Compound; Space group; System; Functional; Remark; Bulk modulus [GPa]; measured
AlMg₂; P2₁/m, #11; -; SevenNet-l3i5 (machine-learned potential); -; 40; -
Ga4AlP3As2; Imm2; -; PET-OMAD-S (machine-learned potential); -; 73; -
Zr₂HfScN₄; P2/m, #10; -; SevenNet-l3i5 (machine-learned potential); -; 238; -
NiLaO₆Cl; P312, #149; -; HISS; not the ground state; 159; -
Pt₈MoTa; Cmmm, #65; -; PET-OMAD-S (machine-learned potential); -; 264; -
W₆NbTa; Cmmm, #65; -; PET-OMat-S (machine-learned potential); -; 265; -
CuPtNi2Al2; Amm2; -; PBEsol; -; 184; -
ZnBe₃STe₃; R3m, #160; -; PET-OMat-S (machine-learned potential); -; 57; -
Sn₅CuSb₄; I4/mmm, #139; -; PET-OMat-S (machine-learned potential); -; 52; -
SiGeO₄; I-4, #82; -; MACE-MPA-0 (machine-learned potential); -; 27; -
RuI₃; C2/m, #12; -; rVV10; -; 21; -
AlInMn₂; P4/mmm, #123; -; PBEsol; -; 129; -
MgCu₄Zr; F-43m, #216; -; r2SCAN; -; 128; -
Al6Sn5; R-3c; -; r2SCAN; -; 56; -
Mg₃Pt₂; P-3m1, #164; -; vdW-DF2; -; 75; -
InRuTaSc; P4mm, #99; -; PET-MAD-S 1.6 (machine-learned potential); -; 106; -
Ir₃Ta; I4/mmm, #139; -; MACE-MPA-0 (machine-learned potential); -; 373; -
H-phase AlTi₂C; -; -; PET-OMat-S (machine-learned potential); -; 135; bulk modulus = 144 GPa (polycrystal, ultrasonic speeds of sound)
BeCd4Se3Te2; Imm2; -; SevenNet-l3i5 (machine-learned potential); -; 43; -
Zr₂Sr₂N₅; P4/mmm, #123; -; LDA; -; 127; -
Al₂NiRu; P4/mmm, #123; -; PBEsol; -; 192; -
Ag₆Au₂P; Immm, #71; -; r2SCAN; -; 113; -
Ni₅Ru₄; I4/mmm, #139; -; HSE06; -; 266; -
SiCl₃; R-3, #148; -; vdW-DF2; -; 13; -
NbTi₄N₄; I4/m, #87; -; MACE-MPA-0 (machine-learned potential); -; 244; -
Sr4SbAsBr2; I-4m2; -; PBEsol; -; 29; -
Au₅Mg₅SrBa; Pmmm, #47; -; PET-OMat-S (machine-learned potential); -; 54; -
Pd₃V; P6₃/mmc, #194; -; r2SCAN; -; 176; Pd3V (I4/mmm): bulk modulus = 180.3 GPa (ultrasonic sound velocities at 10 MHz)
Ru₂LaKO₆; P4/mmm, #123; -; SevenNet-l3i5 (machine-learned potential); -; 168; -
Ni2CoAl3; P4/mmm; on the lattice of Pt2CoAl3; PBEsol; -; 93; -
AlPt₂Sc₂; Immm, #71; same cell size and shape as Sc₂Co₂Al; PBEsol; -; 256; -
NiCuTi₄; P4/mmm, #123; -; MACE-MPA-0 (machine-learned potential); -; 147; -